Simulation summary

r²SCAN predicts that LiBaPO4 (P63, #173) has a net magnetization of 0.00 μ_B/atom.

r²SCAN+rVV10 gives ZrTeI (Pmn21, #31) a density of 5.98 g/cc, a decomposition energy ΔE_d (compound minus competing phases) of 73 meV per atom, a cohesion energy of 4.33 eV per atom and a N(E_F) of 0.27 per eV per atom.

r²SCAN+rVV10 predicts that CaSn(BO3)2 (R-3) has a DOS effective mass of electrons m_de of 0.72 m0, a minimum directional electron effective mass of 0.58 m0, an effective electron mass m_n* in the direction of largest mass of 1.25 m0, an energy of the next band above the CBM at the same k-point, relative to the CBM of 2.72 eV, a hole density-of-states effective mass of 9.55 m0 and a m_h* along the lightest direction of 2.42 m0.

r²SCAN predicts that NaMg5O5F (P4/mmm) has a theoretical E_g (direct) of 5.28 eV.

r²SCAN with spin-orbit coupling, ΔSCF scaled to measurement gives Na3LuCl6 (P21/c, #14) an A-band excitation energy of Bi(III) of 3.82 eV.

r²SCAN gives Ba(BrO3)2 (C2/c, #15) a STH binding energy of 0.87 eV and a depth of the hole polaron level of 2.53 eV.

PBE predicts that Zr on nitride planes Al·Al·Al·Al·Al·Al·Ga on GaN at −1.5% strain, In in channel plane 2 (remark: planes in order from the GaN) has a sheet density of 10.2 10¹²/cm², an average Φ_B of 1.93 eV, a minimum nitride-plane buckling of 0.60 Å, a depth of the confined electron gas of 3.85 Å and an intersubband spacing of 0.939 eV.

r²SCAN+rVV10 gives cubic CsHgCl3 (Pm-3m, #221) a volume of 29.5 Å3/atom. Experiment gives it a volume of 32.20 Å³/atom (diffraction).

RPBE predicts that an ErAl2Ge2(0001) slab (P-3m1, #164) has a DFT (RPBE) adsorption energy for N* of -0.11 eV.

r²SCAN gives Li2PtAl (F-43m, #216) a net magnetization of 0.00 μ_B/atom.

r²SCAN+rVV10 predicts that MgInF3 (Pm-3m, #221) has a density of 4.89 g/cc, a decomposition energy ΔE_d (compound minus competing phases) of 93 meV per atom and a cohesion energy of 4.41 eV per atom.

HSE06 defect energies in mass-action equilibrium predicts that GaSe, doped with 10^18.1 cm⁻³ Cd, grown at 900 °C with anion share 1 and 10^−2 bar of hydrogen, annealed at 575 °C has a common logarithm of the number of holes per cubic centimeter of 16.45.